Simulation summary

When a neutral H interstitial in Mn2Au9Ag (P4/mmm) (24-atom cell) is calculated with SOGGA (remark: not the ground state), the density of states within about 0.4 eV of the Fermi level is 0.431 states/eV per atom, the spin polarisation near the Fermi level is -35.99 %, the net spin moment of the cell is 17.88 μB and the largest spin moment on one atom is 4.108 μB.
We ran r2SCAN-L on tetragonal Cr-Au compound CrAu4 (I4/m) and found that its density of states within about 0.4 eV of the Fermi level is 0.500 states/eV per atom, its spin polarisation near the Fermi level is 40.23 % and its largest spin moment on one atom is 3.753 μB. As measured, it has an ordered moment of 3.2 μB (Au4X structure, for Cr, literature magnetic measurement).
We ran DFT-PBEsol on a neutral vacant Pd site in monoclinic Pd-Au-Al compound PdAu3Al (C2/m) (30 atoms/cell) and found that its density of states within about 0.4 eV of the Fermi level is 0.317 states/eV per atom.
We ran r2SCAN+D3(BJ)+SOC on a Ti substitutional on Zr (next to 5 Rh and 3 Ru) in trigonal Zr-Ru-Rh compound Zr3RuRh2 (P-3m1) (1 out of 18) and found that its density of states within about 0.4 eV of the Fermi level is 0.856 states/eV per atom.
When hexagonal Y3RhAgPdGa3 (P-6) is calculated with DFT-HSE06, the density of states within about 0.4 eV of the Fermi level is 0.575 states/eV per atom and the highest zone-centre vibration of the computed cell is 185.6 cm⁻¹.
We ran DFT-PBEsol on a S substitutional on C (next to 2 Hf, 3 Ta and 1 V) in monoclinic hafnium tantalum vanadium carbide HfTa4VC4 (P2/m) (1 out of 16) and found that its density of states within about 0.4 eV of the Fermi level is 0.369 states/eV per atom.
We ran DFT-HSE06 on monoclinic indium bismuth selenide In2BiSe (C2/m) and found that its density of states within about 0.4 eV of the Fermi level is 0.308 states/eV per atom.
When Rh (metallic rhodium) is calculated with LAK, the density of states within about 0.4 eV of the Fermi level is 1.386 states/eV per atom.
We ran r2SCAN+SOC on a neutral Sc-on-Mg antisite defect (site 2 of 2) in tetragonal Mg-Sc-Pt compound Mg3ScPt12 (P4/mmm) (32 atoms/cell) and found that its density of states within about 0.4 eV of the Fermi level is 0.716 states/eV per atom.
When a Cd substitutional on Ta in anti-CdI2-type ditantalum carbide (1 out of 18) is calculated with DFT-PBEsol, the density of states within about 0.4 eV of the Fermi level is 0.322 states/eV per atom.
When a neutral vacant P site (next to 4 Sc, 4 Ti and 1 Zr) in tetragonal scandium zirconium titanium phosphide ScZrTi2P2 (I4mm) (30 atoms/cell) is calculated with DFT-PBEsol, the density of states within about 0.4 eV of the Fermi level is 0.757 states/eV per atom.
When a Hg substitutional on In (site 3 of 3) in tetragonal Au-In-Sn compound Au4In5Sn3 (I-42m) (20% Hg doping) is calculated with WC, the density of states within about 0.4 eV of the Fermi level is 0.332 states/eV per atom.